At the evGW0 from r2SCAN level, La2Te2S in Pnma shows an evGW0 direct band gap of 1.04 eV.
According to evGW0 from r2SCAN, HgInPSe in R3m has an evGW0 direct band gap of 0.57 eV.
According to evGW0 from r2SCAN, corundum-type Mg4Ta2O9 has an evGW0 direct band gap of 7.30 eV.
At the evGW0 from r2SCAN level, Al2Te2Se in Imm2 shows an evGW0 direct band gap of 3.36 eV.
At the evGW0 from r2SCAN level, HgCd2Te3 in Cc shows an evGW0 direct band gap of 1.10 eV.
At the evGW0 from r2SCAN level, Ga3AlP4 in I-42m shows an evGW0 direct band gap of 2.57 eV.
At the evGW0 from r2SCAN level, Ag2HfS3 in Cmce shows an evGW0 direct band gap of 2.45 eV.
At the evGW0 from r2SCAN level, delta′-strontium metasilicate in P21/c shows an evGW0 direct band gap of 8.20 eV.
At the evGW0 from r2SCAN level, Li2ZnGeO4 in Pc shows an evGW0 direct band gap of 6.58 eV.
According to evGW0 from r2SCAN, RbInH2 in Cmcm has an evGW0 direct band gap of 2.15 eV.
According to evGW0 from r2SCAN, chalcopyrite BeSiAs2 in I-42d has an evGW0 direct band gap of 2.01 eV.
According to evGW0 from r2SCAN, zinc-blende MgSe in F-43m has an evGW0 direct band gap of 4.82 eV. In the lab, it shows a band gap of 4.0 eV (zincblende).
According to evGW0 from r2SCAN, SiAs4Se8 in F-43m has an evGW0 direct band gap of 1.78 eV.
According to evGW0 from r2SCAN, BaAg2GeS4 in I-42m has an evGW0 direct band gap of 2.63 eV.
At the evGW0 from r2SCAN level, Li4Ge2Si3O12 in R-3c shows an evGW0 direct band gap of 7.92 eV.
According to evGW0 from r2SCAN, NaSbO2 in C2/c has an evGW0 direct band gap of 3.32 eV.
At the evGW0 from r2SCAN level, NaLaOsH6 in F-43m shows an evGW0 direct band gap of 4.78 eV.
At the evGW0 from r2SCAN level, TiSn2O4 in P42/mbc shows an evGW0 direct band gap of 2.76 eV. In experiments on TiSn2O4 (P42/mbc), the band gap is 1.5 eV (powder, surface photovoltage spectroscopy).
At the evGW0 from r2SCAN level, BaBi2O6 in P-31m shows an evGW0 direct band gap of 3.45 eV. When it is measured, the optical gap is 2.6 eV (diffuse reflectance).
At the evGW0 from r2SCAN level, Rb2MgCl4 in I4/mmm shows an evGW0 direct band gap of 8.84 eV.
At the evGW0 from r2SCAN level, 1T-hafnium(IV) selenide shows an evGW0 direct band gap of 2.63 eV. In the lab, HfSe2 (P-3m1) shows a smallest direct gap of 2.02 eV (1T, reflectivity).
At the evGW0 from r2SCAN level, TlPt2S3 in P-3m1 shows an evGW0 direct band gap of 1.47 eV.
According to evGW0 from r2SCAN, chalcopyrite magnesium silicon diphosphide has an evGW0 direct band gap of 2.40 eV. In experiments on it, the band gap is 2.03 eV (chalcopyrite, 298 K, pseudodirect, E perpendicular to c, photoconductivity).
According to evGW0 from r2SCAN, ZnHfN2 in P3m1 has an evGW0 direct band gap of 3.84 eV.